{"compound": "HgBe7S6Se2", "space_group": "P3m1", "method": "PBEsol+U", "mean atomic volume [A^3/atom]": 16}
{"compound": "Se4 Sn1 Ti1", "space_group": "No. 112", "system": "4.5 GPa", "method": "r2SCAN", "mean atomic volume [A^3/atom]": 26}
{"compound": "C1 Ge4 Si4 Sn1", "space_group": "No. 8", "system": "biaxial ε_∥ = +1.5%, (100) plane", "method": "PBEsol", "mean atomic volume [A^3/atom]": 20}
{"compound": "Fe1 Mn1 Zn2", "space_group": "No. 139", "system": "3 GPa", "method": "PBEsol", "mean atomic volume [A^3/atom]": 12}
{"compound": "potassium thiogallate", "space_group": "No. 5", "method": "HSE06", "mean atomic volume [A^3/atom]": 31}
{"compound": "ordered Hf0.5Zr0.5NiAuAl", "space_group": "No. 156", "method": "LDA", "mean atomic volume [A^3/atom]": 16}
{"compound": "As1 Bi1 Tl2", "space_group": "No. 122", "method": "r2SCAN", "mean atomic volume [A^3/atom]": 36}
{"compound": "Ba1 Fe1 La1 Nb1 O6", "space_group": "No. 8", "method": "PBEsol", "mean atomic volume [A^3/atom]": 13}
{"compound": "Pt3 Se4 Te4 V1", "space_group": "No. 156", "system": "spins antiparallel between neighbouring (0001) planes", "method": "rVV10", "mean atomic volume [A^3/atom]": 24}
{"compound": "ordered Ba0.5Ca0.5Te", "space_group": "No. 123", "method": "TPSSh", "mean atomic volume [A^3/atom]": 39}
{"compound": "Ag1 Au1 Ni2 Sn4", "space_group": "No. 10", "method": "r2SCAN", "mean atomic volume [A^3/atom]": 20}
{"compound": "S2 Sc3 Te2", "space_group": "No. 12", "method": "PBEsol", "mean atomic volume [A^3/atom]": 23}
{"compound": "Hf6 Sb2 V1", "space_group": "No. 189", "system": "1.5 GPa", "method": "BEEF-vdW", "mean atomic volume [A^3/atom]": 21}
{"compound": "ordered In0.5Al0.5Te", "space_group": "No. 166", "method": "r2SCAN", "mean atomic volume [A^3/atom]": 29}
{"compound": "C15 ScAl2", "space_group": "No. 227", "method": "AM05", "mean atomic volume [A^3/atom]": 18}
{"compound": "Ca2LaAgS4", "space_group": "P2/m", "method": "PBEsol", "mean atomic volume [A^3/atom]": 23}
{"compound": "Cr1 Fe1 O6 Sr4", "space_group": "No. 12", "system": "uniaxial [001] strain of -1.6%", "method": "r2SCAN", "mean atomic volume [A^3/atom]": 15}
{"compound": "B1 scandium monoselenide", "system": "biaxial ε_∥ = -4.5%, (111) plane", "method": "PBEsol", "mean atomic volume [A^3/atom]": 19, "experimental value": "unstrained ScSe (Fm-3m): volume 20.09 Å³/atom (diffraction)"}
{"compound": "GaAl3N2P2", "space_group": "P3m1", "method": "LAK", "mean atomic volume [A^3/atom]": 16}
{"compound": "NaCl-type lanthanum nitride", "method": "vdW-DF3-opt2", "mean atomic volume [A^3/atom]": 18, "experimental value": "volume 18.62 Å³/atom (diffraction)"}
{"compound": "Au3 Ga4 Pd1 Y2", "space_group": "No. 115", "method": "HSE12s", "mean atomic volume [A^3/atom]": 19}
{"compound": "Bi1 K2 Mg2 Sb1", "space_group": "No. 99", "method": "HSE06", "mean atomic volume [A^3/atom]": 33}
{"compound": "Se1 Sn6 Te5", "space_group": "No. 12", "method": "SevenNet-0 (machine-learned potential)", "mean atomic volume [A^3/atom]": 32}
{"compound": "Se2 Sn3 Te1", "space_group": "No. 10", "method": "PET-OMAD-S (machine-learned potential)", "mean atomic volume [A^3/atom]": 28}
{"compound": "N3 Nb1 Ta2", "space_group": "No. 174", "method": "r2SCAN", "mean atomic volume [A^3/atom]": 11}
{"compound": "C3H6S", "space_group": "P21/c", "method": "r²SCAN+D4", "mean atomic volume [A^3/atom]": 10}
{"compound": "Nb3 Te2", "space_group": "No. 139", "system": "uniaxial [110] strain of +1.5%", "method": "r²SCAN+D3(BJ)", "mean atomic volume [A^3/atom]": 22}
{"compound": "yttrium monotelluride", "space_group": "No. 187", "method": "LDA", "mean atomic volume [A^3/atom]": 27, "experimental value": "YTe (Fm-3m): volume 28.30 Å³/atom (diffraction)"}
{"compound": "Cu5 P1 Pd1", "space_group": "No. 123", "method": "PBEsol", "mean atomic volume [A^3/atom]": 13}
{"compound": "S4 Sn2 Te2 Zr1", "space_group": "No. 164", "system": "6 GPa", "method": "r²SCAN+rVV10", "mean atomic volume [A^3/atom]": 23}
{"compound": "ordered Mg0.5Zn0.5Se", "space_group": "No. 156", "system": "uniaxial [0001] strain of +4.5%", "method": "PET-MAD-S 1.6+D3(BJ) (machine-learned potential)", "mean atomic volume [A^3/atom]": 25}
{"compound": "Ge4 Mn1 Ru3", "space_group": "No. 146", "method": "PBEsol", "mean atomic volume [A^3/atom]": 14}